VCrN2 (P63/mmc) by PET-OMat-S (machine-learned potential) → lowest optical phonon frequency at Γ (imaginary shown as negative) 159.9 cm⁻¹
trigonal Mg2Zn4SSe5 (#156) by DFT (PBE) → lowest optical phonon frequency at Γ (imaginary shown as negative) 29.75 cm⁻¹, mean clamped-ion dielectric constant 6.072
B1 lithium chloride, under biaxial strain of -2% in the (001) plane by PET-MAD-S 1.6 (machine-learned potential) → lowest optical phonon frequency at Γ (imaginary shown as negative) 144.5 cm⁻¹
trigonal Ga2AlP3 (#156), under biaxial strain of +2.4% in the (0001) plane by GFN1-xTB (tight binding) → lowest optical phonon frequency at Γ (imaginary shown as negative) 46.76 cm⁻¹
trigonal lithium hexafluorostannate (#162), uniaxial [11-20] strain of +0.5% by DFT (r2SCAN) → lowest optical phonon frequency at Γ (imaginary shown as negative) 177.3 cm⁻¹, mean clamped-ion dielectric constant 2.169, zero-frequency electronic refractive index (directional average) 1.473
osbornite (titanium nitride), uniaxial [001] strain of +1% by PET-OMat-S (machine-learned potential) → lowest optical phonon frequency at Γ (imaginary shown as negative) 459.6 cm⁻¹
hexagonal hafnium nitride (#194), uniaxial [0001] strain of -1.6% by DFT (PBE) → lowest optical phonon frequency at Γ (imaginary shown as negative) 139.0 cm⁻¹
orthorhombic SnSi5 (#44), under biaxial strain of -2% in the (001) plane by GFN1-xTB (tight binding) → lowest optical phonon frequency at Γ (imaginary shown as negative) 69.48 cm⁻¹
orthorhombic WMo3 (#65), uniaxial [010] strain of -3% by DFT (PBEsol) → lowest optical phonon frequency at Γ (imaginary shown as negative) 97.69 cm⁻¹
rhombohedral Hf4CrCN4 (#160) by SevenNet-l3i5 (machine-learned potential) → lowest optical phonon frequency at Γ (imaginary shown as negative) 54.18 cm⁻¹
cubic silver fluoride (#221), under biaxial strain of -1% in the (001) plane by DFT (PBEsol) → lowest optical phonon frequency at Γ (imaginary shown as negative) 156.2 cm⁻¹
tetragonal CsSnI2Br (#123), under biaxial strain of +0.8% in the (001) plane by DFT (LDA) → lowest optical phonon frequency at Γ (imaginary shown as negative) -47.00 cm⁻¹
rhombohedral GaBP2 (#160) by DFT (PBE) → lowest optical phonon frequency at Γ (imaginary shown as negative) 128.8 cm⁻¹
4H-silicon carbide, biaxially strained by +2.4% in the (0001) plane, cell otherwise fixed by DFT (PBE) → lowest optical phonon frequency at Γ (imaginary shown as negative) 190.4 cm⁻¹, mean clamped-ion dielectric constant 7.265 [measured: unstrained SiC (4-layer polytype, P63mc): electronic permittivity = 6.56 (in the basal plane, long-wavelength limit of Cauchy fit to measured indices)]
AlPO4 (I-4), +1% biaxial strain in the (001) plane by DFT (PBEsol) → lowest optical phonon frequency at Γ (imaginary shown as negative) 110.1 cm⁻¹, mean clamped-ion dielectric constant 2.154, zero-frequency electronic refractive index (directional average) 1.468, Δn (ne − no) 0.001 [measured: unstrained AlPO4 (P3221): electronic permittivity = 2.35 (along c, optical value quoted from Weber's handbook); unstrained AlPO4 (berlinite, P3121): refractive index = 1.524 (mean of ordinary and extraordinary indices, wavelength not clearly stated)]
hexagonal InGaO3 (#194) by MACE-MPA-0 (machine-learned potential) → lowest optical phonon frequency at Γ (imaginary shown as negative) 81.27 cm⁻¹
hexagonal Ge3Si (#186) by PET-OMat-S (machine-learned potential) → lowest optical phonon frequency at Γ (imaginary shown as negative) 53.17 cm⁻¹
trigonal Cd2SSe (#156), uniaxial [0001] strain of -1.5% by Stillinger-Weber (force field) → lowest optical phonon frequency at Γ (imaginary shown as negative) 85.39 cm⁻¹
monoclinic PbGe9 (#8) by PET-OMAD-S (machine-learned potential) → lowest optical phonon frequency at Γ (imaginary shown as negative) 36.87 cm⁻¹
CuPt-type InGaAs2 by PET-OMAD-S (machine-learned potential) → lowest optical phonon frequency at Γ (imaginary shown as negative) 43.17 cm⁻¹
rhombohedral PbHgTe2 (#166) by vdW-DF-cx → lowest optical phonon frequency at Γ (imaginary shown as negative) 49.26 cm⁻¹
tetragonal LaSc (#123) by PET-OMat-S (machine-learned potential) → lowest optical phonon frequency at Γ (imaginary shown as negative) 150.2 cm⁻¹
trigonal MnFe2 (#164) by DFT (r2SCAN) → lowest optical phonon frequency at Γ (imaginary shown as negative) 147.1 cm⁻¹
trigonal W2Ru (#164) by PET-OMat-S (machine-learned potential) → lowest optical phonon frequency at Γ (imaginary shown as negative) 88.04 cm⁻¹